DFT results

crystal; symmetry; system; method; remark; result; measured
monoclinic Si3C2; Cm; (001) plane strained biaxially by +1.6%, remaining dimensions unchanged; PET-OMAD-S (machine-learned potential); without LO-TO splitting; highest Γ-point phonon frequency 952 1/cm; -
monoclinic CsKWO2F4; Cm; ε_biax = +1.5% in the (001) plane; r2SCAN+D3(BJ)-ATM; -; theoretical energy gap 3.39 eV; -
WMo5Pt2; P-4m2; -; DFT (PBEsol); -; frequency of the lowest Γ-point optical mode (negative values denote imaginary frequencies) 90.53 1/cm; -
tetragonal CdHgS2 (cadmium mercury sulfide); I-42d; ε_biax = +1% in the (100) plane; HSE06 hybrid DFT; -; "c-axis length 11.94 Å; theoretical density 6.054 g/cc; avg. NN distance r_NN 2.557 Å; shortest S nearest-neighbour distance 2.553 Å; maximum first-shell S–neighbour separation r_max 2.569 Å; lattice strain Δd/d_0 of the (100) planes -1.458 %"; -
hexagonal W3Te4 (tungsten telluride); P6_3/m; constrained to the Nb3Te4 lattice; HSE06 hybrid DFT; -; theoretical energy gap 0.00 eV; -
RbCsSc2Se4; P-6m2; -; DFT-LDA; -; formation enthalpy -1.67 eV/atom; -
NbWVC3; Cm; -; PET-OMAD-S (machine-learned potential); -; "VRH shear modulus G 166.4 GPa; Hill Young's modulus E_H 420.3 GPa; Voigt-Reuss-Hill Poisson ratio ν_VRH 0.263; isotropic aggregate V_P 7.250 km/s; polycrystalline shear wave velocity 4.112 km/s; θ_D from the mean sound velocity 627.0 K"; -
monoclinic CdHg2ZnTe2S2; Cm; -; HSE06 hybrid DFT; -; conduction-band effective mass 0.08 m₀; -
LaInSe2; Pmn21; -; DFT (PBEsol); -; formation enthalpy -1.36 eV/atom; -
trigonal LaAl2Ge2 (lanthanum aluminum germanide); P-3m1; -; DFT (PBEsol); without LO-TO splitting; highest Γ-point phonon frequency 293 1/cm; -
tetragonal GaAl2P3 (gallium aluminum phosphide); I-4m2; -; SOGGA; -; average volume per atom 20.2 Å^3/atom; -
In5N2As2Sb; R3m; -; r2SCAN meta-GGA; -; average volume per atom 24.0 Å^3/atom; -
tetragonal intermetallic BaPt2Zn2; I4/mmm; at a pressure of 2 GPa; r2SCAN meta-GGA; -; average volume per atom 20.5 Å^3/atom; -
Gd2AsN; P4/mmm; -; HSE06 hybrid DFT; -; average volume per atom 20.8 Å^3/atom; -
tetragonal intermetallic Ti2MoAu; P4/mmm; -; HSE06 hybrid DFT; -; elastic tensor component C44 -7.39 GPa; -
trigonal GaAlWO6 (gallium aluminum tungsten oxide); P-31c; -; HISS; -; theoretical smallest valence-to-conduction band gap at the same k-point 4.870 eV; -
InGa2AlAs4; Pmm2; -; CAM-B3LYP; -; theoretical smallest valence-to-conduction band gap at the same k-point 3.706 eV; -
monoclinic Be2Si2P3As; C2; -; DFT (PBEsol); -; frequency of the lowest Γ-point optical mode (negative values denote imaginary frequencies) 152.8 1/cm; -
anti-CdI2-type Ti2O; P-3m1; +2% uniaxial strain along [1-100], other dimensions held; r2SCAN meta-GGA; -; frequency of the lowest Γ-point optical mode (negative values denote imaginary frequencies) 159.7 1/cm; -
rhombohedral LaFeO3; R-3c; -3% uniaxial strain along [0001], other dimensions held; r2SCAN meta-GGA; -; theoretical energy gap 0.00 eV; -
orthorhombic intermetallic Sc2GaAl; Pmma; -; DFT (PBEsol); -; "frequency of the lowest Γ-point optical mode (negative values denote imaginary frequencies) 39.38 1/cm; e-ph coupling constant 0.197; electronic mean free path at T = 300 K 9.646 nm"; -
monoclinic AlIn3SbAs3; Pm; -; DFT (PBEsol); without LO-TO splitting; highest Γ-point phonon frequency 322 1/cm; -
scheelite-type BaMoO4; I4_1/a; -; r2SCAN meta-GGA; -; "theoretical density 4.908 g/cc; avg. NN distance r_NN 1.935 Å; a-axis length 5.616 Å; c-axis length 12.76 Å; average distance from the Ba site to its 8 nearest neighbors 2.769 Å"; density 4.975 g/cm³ (298 K), a = 5.57, c = 12.79 Å (H0_4 type)
CdI2-type SiS2; -; [11-20] axis strained uniaxially by -0.5%; optB88-vdW; -; average volume per atom 18.5 Å^3/atom; unstrained SiS2 (I-42d): volume 21.34 Å³/atom (diffraction)
tetragonal ScGaN2 (scandium gallium nitride); P4/nmm; -; DFT (PBEsol); without LO-TO splitting; highest Γ-point phonon frequency 715 1/cm; -
hexagonal MoP; -; ε_biax = +1% in the (11-20) plane; DFT (PBEsol); -; "DOS near E_F (about ±0.2 eV) 0.389 states/eV per atom; mean Fermi velocity ⟨v_F⟩ 6.243 10⁵ m/s; Drude ħω_p (rms average over x, y and z) 5.513 eV; (ρλ)_avg over directions 11.07 10⁻¹⁶ Ω m²; total energy per atom referenced to zero strain 4.190 meV/atom; mean in-plane stress (negative in compression) 4.751 GPa"; -
tetragonal MgZn4SSe4; I-4m2; [001] axis strained uniaxially by -1%; HSE06 hybrid DFT; -; frequency of the lowest Γ-point optical mode (negative values denote imaginary frequencies) 50.39 1/cm; -
rhombohedral HgZn4Te5 (mercury zinc telluride); R3m; at a pressure of 0.5 GPa; PET-OMat-S (machine-learned potential); -; average volume per atom 30.6 Å^3/atom; -
tetragonal CaRu2Sb2 (calcium ruthenium antimonide); I4/mmm; -; WC; -; average volume per atom 21.8 Å^3/atom; -
cubic intermetallic TiPdPb; F-43m; constrained to the TiPdSn lattice; r2SCAN meta-GGA; -; "avg. NN distance r_NN 2.674 Å; average distance from the Pb site to its 4 nearest neighbors 2.674 Å"; -
LaYO4; P1; -; r2SCAN+rVV10; -; theoretical energy gap 2.75 eV; -
monoclinic CdSnZn2Te4 (cadmium tin zinc telluride); C2/m; ε_biax = +1% in the (010) plane; DFT (PBEsol); -; frequency of the lowest Γ-point optical mode (negative values denote imaginary frequencies) 45.35 1/cm; -